Simulation summary

As measured, In2O3 (R-3c) has a volume of 12.61 Å³/atom (diffraction). Within SevenNet-0 (machine-learned potential), In2O3 (indium oxide) in P-3m1 is found to have an atomic volume of 13 Å3/atom.
Within WC, LaInN2 in P4/mmm (at 3 GPa) is found to have a density of electronic states g(E) within roughly 0.2 eV on either side of the Fermi level of 0.330 states/eV per atom and a mean magnitude of the group velocity on the Fermi surface of 3.048 10⁵ m/s.
ordered PbTi0.5Hf0.5O3 in P4/mmm was studied in mBJ (remark: doubtful), where its electron effective mass equals 1.01 m₀.
Within DFT (LDA), ordered Cd0.5Hg0.5S in P3m1 is found to have a theoretical direct gap E_g,dir of 0.407 eV.